DFT results

compound, symmetry, system, theory, remark, result, measured
Zn₃Cd₃Se₅Te, "Cm, monoclinic", "neutral Va_Cd (site 2 of 3), 36 atoms per supercell, pure elements as reference", DFT-LDA, doubtful: it includes the strain energy of another functional's geometry, formation energy 3.18 eV, -
HHgOF, "P2₁2₁2₁, orthorhombic", "Cd_Hg, site fraction 1/8", rev-vdW-DF2, doubtful: it includes the strain energy of another functional's geometry, substitution energy -2.09 eV, -
Ba₂WAlO₆ (barium tungsten aluminum oxide), "I4/mmm, tetragonal", -, HSE06 hybrid DFT, -, density of states N(E) averaged over approximately EF ± 0.4 eV 0.402 states/eV per atom, -
CZTS, "I4̄, tetragonal", "Fe_Zn, site fraction 1/4", DFT (PBEsol), -, net spin magnetic moment per cell 3.926 Bohr magnetons; maximum local spin moment 2.973 Bohr magnetons, -
TlInF₃ (thallium indium fluoride), "C2/m, monoclinic", "(110)-oriented surface, 12.5 Å slab", HSE06 hybrid DFT, -, EA 2.93 eV, -
ordered Sn₀.₁₂₅Ge₀.₅₆₂₅Si₀.₃₁₂₅, "Cm, monoclinic", "Bi_Ge (site 2 of 9), site fraction 1/27", vdW-DF3-opt2, doubtful: it includes the strain energy of another functional's geometry, substitution energy 1.48 eV, -
magnesium tantalate, "P4₂/mnm, tetragonal", "Ge_Ta, site fraction 1/8", DFT-LDA, -, calculated max. energy gap near EF 2.969 eV; calculated HOMO-LUMO gap 0.000 eV, "MgTa2O6 (P42/mnm): optical gap 4.28 eV (at an unstated temperature, from the absorption edge in transmission, on a single crystal)"
MnNiCu₂ intermetallic, "I4̄m2, tetragonal", "(100)-oriented surface, 3.6 Å slab", DFT (PBEsol), -, density of states N(E) averaged over approximately EF ± 0.2 eV 0.636 states/eV per atom; maximum local spin moment 3.852 Bohr magnetons, -
ordered Sr₀.₅Ca₀.₅Y₂S₄, "R3m, rhombohedral", "neutral Va_S (next to 1 Sr and 3 Y), 28 atoms per supercell, pure elements as reference", PET-OMat-S (machine-learned potential), -, formation energy 4.63 eV, -
dicalcium cuprate, "Immm, orthorhombic", "Zr_Cu, 20% Zr substitution", r2SCAN meta-GGA, -, density of states N(E) averaged over approximately EF ± 0.4 eV 0.246 states/eV per atom, -
FeCu2Pt2Pd4, Imm2, -, r2SCAN meta-GGA, -, density of states N(E) averaged over approximately EF ± 0.4 eV 0.641 states/eV per atom; degree of spin polarisation around EF -19.96 %; maximum local spin moment 3.484 Bohr magnetons; FePt₄Pd₄–FeCu₄Pd₄ mixing energy (I4/mmm endmembers as reference) -26.57 meV/atom, -
LaPt₃PdB (lanthanum platinum palladium boride), "P3̄1m, trigonal", "neutral Pt_B, 36 atoms per supercell, pure elements as reference", r2SCAN meta-GGA, -, formation energy 3.05 eV, -
BaPd₄SnP₂ (barium palladium tin phosphide), "P4/mmm, tetragonal", "neutral Va_Pd, 32 atoms per supercell, pure elements as reference", DFT (PBEsol), -, formation energy 1.35 eV, -
Tl2HgSnTe4, I-42m, -, WC, doubtful: it includes the strain energy of another functional's geometry, formation enthalpy -0.18 eV atom⁻¹, -
Ti₃Fe₂Pd intermetallic, "P4/mmm, tetragonal", -, MACE-MPA-0 (machine-learned potential), -, lowest ω_opt(Γ) (< 0 if imaginary) 76.48 cm^-1, -
CsGeTaS₅ (100) surface, "P1̄, triclinic", 13.2 Å slab, SG4, doubtful: it includes the strain energy of another functional's geometry, surface energy 0.21 J m⁻², -
Mg₃Pt₇ intermetallic, -, "(100) slab, slab thickness ca. 14 Å, Miller indices {110} referred to the underlying cubic lattice", MS1, -, density of states N(E) averaged over approximately EF ± 0.2 eV 0.640 states/eV per atom, -
CsInBiH (cesium indium bismuth hydride), "P3m1, trigonal", "(112̄0)-oriented surface, 7.1 Å slab", r2SCAN meta-GGA, -, EA 2.49 eV, -
Sr₃Sc₂O₆ (strontium scandium oxide), "I4/mmm, tetragonal", -, DD-r²SCANH, -, calculated max. energy gap near EF 4.938 eV; calculated HOMO-LUMO gap 4.938 eV, -
CrAu₈Ag₂ intermetallic, "P1̄, triclinic", "(100)-oriented surface, 9.8 Å slab", DFT (PBEsol), not the ground state, calculated energy gap 0.00 eV, -
HfTiS2Se2, C2/m, -, rVV10, -, density of states N(E) averaged over approximately EF ± 0.2 eV 0.124 states/eV per atom; shear modulus (VRH average) 24.86 GPa; polycrystalline Young's modulus (Hill) 61.34 GPa; Poisson's ratio (Hill) 0.234, -
ordered In₀.₂₅Al₀.₇₅As₀.₇₅Sb₀.₂₅ (112̄0) surface, "P3m1, trigonal", 4.2 Å slab, N12-SX, -, calculated energy gap 2.47 eV, -
YIn₆GaN₈ (yttrium indium gallium nitride), "P4̄2m, tetragonal", "neutral Va_N (next to 3 In and 1 Y), 32-atom supercell", r2SCAN meta-GGA, "doubtful: the moment doesn't fit the electron count, so bands are partly filled on this k-mesh", net spin magnetic moment per cell 0.556 Bohr magnetons; maximum local spin moment 0.056 Bohr magnetons, -
Y2CuSe, Cmcm, "(100) surface, 11.6 Å film", r²SCAN+D3(BJ), -, surface energy 1.46 J m⁻², -